- Sr2MgCd3 (Cm): PET-OMat-S (machine-learned potential) lowest optical phonon at the zone centre (negative if imaginary) 58.37 cm⁻¹
- PbBrCl (Cmmm): HSE06@PBE theoretical smallest direct gap 3.572 eV
- AsC2V4Zn (P-6m2, No. 187), uniaxially strained by -0.75% along [11-20]: DFT (PBEsol) density of states within about 0.2 eV of the Fermi level 0.526 states/eV per atom, energy relative to the unstrained cell 0.584 meV/atom, uniaxial stress, positive in tension -2.197 GPa
- Au5In (R32, No. 155): DFT (PBEsol) (remark: without LO-TO splitting) highest zone-center phonon frequency 144 cm⁻¹
- AlB4Mn2W (Pmmm, No. 47): hybrid DFT (HSE06) net magnetic moment 0.57 μB per atom
- Al3In3P2N3Sb (Pmm2): MS2 (remark: doubtful: it includes the strain energy of another functional's geometry) formation energy -0.24 eV per atom
- ordered Zr0.5Ti0.5PtSi (R3m, No. 160): DFT (r2SCAN) elastic Debye temperature 360.9 K
- Na2Se2Sr (P-3m1, No. 164), -1% isotropic strain within the (11-20) plane: hybrid DFT (HSE06) theoretical band gap 3.36 eV
- CO2 phase I: r2SCAN+D3(BJ) mean electron effective mass 0.70 electron masses
- Ge2MgRh2Y (P-3m1, No. 164): DFT (LDA) volume 16.6 Å³ per atom
- Au2Se (Pn-3m): DFT (r2SCAN) mean electron effective mass 0.32 electron masses
- Al4B3P7 (Imm2, No. 44): PET-OMat-S (machine-learned potential) elastic Debye temperature 668.5 K
- ordered PdSi2.5Ge0.5P2 (P1, No. 1): hybrid DFT (HSE06) theoretical smallest direct gap 1.253 eV
- AsNb (Cmcm, No. 63): HISS volume 16.7 Å³ per atom [observed: AsNb (I41md): volume 17.39 Å³/atom (diffraction)]
- Cu4GeSiTi3 (P-6, No. 174): PET-OMAD-S (machine-learned potential) lowest optical phonon at the zone centre (negative if imaginary) 106.7 cm⁻¹
- Ag4Au3In3Pd2 (P3m1, No. 156): SevenNet-l3i5 (machine-learned potential) volume 18.9 Å³ per atom